Ta<sub>2</sub>Ru<sub>2</sub>NiCo<sub>3</sub> [C2/m]
functional: PET-OMat-S (machine-learned potential)
remark: without LO-TO splitting
highest optical phonon frequency at Γ: 274 cm^-1

zinc-blende cadmium selenide
functional: DFT-LDA
cell volume per atom: 27.0 Å^3/atom
experiment: CdSe (P63mc): volume = 28.05 Å³/atom (diffraction)

TiNi2Al [P63/mmc]
functional: DFT (PBEsol)
room-temperature resistivity: 24.1 micro-ohm cm

ScIn<sub>2</sub>AlN<sub>4</sub> [P2/m]
functional: r2SCAN meta-GGA
shear sound speed (polycrystalline): 4.336 km s⁻¹
Debye characteristic temperature from elastic data: 638.7 K

LaPdSiN [P4/nmm]
functional: HSE06 hybrid DFT
bulk elastic modulus: 143 GPa

CeMnSi [P4/nmm]
functional: PET-OMat-S (machine-learned potential)
cell volume per atom: 18.6 Å^3/atom

YCrF<sub>6</sub> [R-3]
functional: PBEsol+DMFT
max. long-lived d moment (PM state): 2.931 Bohr magnetons
largest instantaneous d-shell moment m<sub>inst</sub>: 3.014 Bohr magnetons

titanium nitride [Cmcm], constrained to the MoN lattice
functional: r²SCAN+SOC
electronic DOS in a window of about ±0.4 eV centered on the Fermi energy: 0.595 states/eV per atom

TlCdFBr2 [P21/m], -0.5% biaxial strain in the (001) plane
functional: rVV10
lowest zone-center optical phonon frequency (negative if imaginary): 34.34 cm^-1

Sn<sub>2</sub>GeSi<sub>9</sub> [P3m1]
functional: DFT (PBEsol)
theoretical electronic band gap: 0.00 eV

KMgCuS<sub>2</sub> [P2/c], under 1.5 GPa pressure
functional: HISS
lowest zone-center optical phonon frequency (negative if imaginary): 57.29 cm^-1

NaLi<sub>2</sub>MoF<sub>6</sub> [R-3]
functional: HSE06 hybrid DFT
theoretical electronic band gap: 4.54 eV

4H-SnS2 [P63mc], +3.6% shear strain between [0001] and [1-100]
functional: rVV10
remark: without LO-TO splitting
highest optical phonon frequency at Γ: 330 cm^-1
experiment: unstrained SnS2 (P-3m1): highest zone-centre phonon = 339 cm⁻¹ (single crystal, room-temperature far-infrared reflectivity)

K<sub>3</sub>Na<sub>3</sub>Sb<sub>2</sub>AsH<sub>3</sub> [R3]
functional: optB88-vdW
theoretical electronic band gap: 0.78 eV

ZrAuIn [P63mc]
functional: optB88-vdW
electronic DOS in a window of about ±0.2 eV centered on the Fermi energy: 0.302 states/eV per atom

Na<sub>2</sub>Be<sub>2</sub>SbAs [P-6m2], 1/1 superlattice
functional: DFT-LDA
directionally averaged hole effective mass (harmonic mean): 0.309 m_e
arithmetic mean of the Voigt and Reuss shear moduli: 31.17 GPa
isotropic Young's modulus in the Voigt–Reuss–Hill (VRH) scheme: 75.67 GPa
frequency of the highest optical mode at Γ in the computed cell: 632.7 cm^-1
Poisson's ratio ν<sub>H</sub> in the Hill approximation: 0.214
polycrystalline longitudinal sound velocity: 4.847 km s⁻¹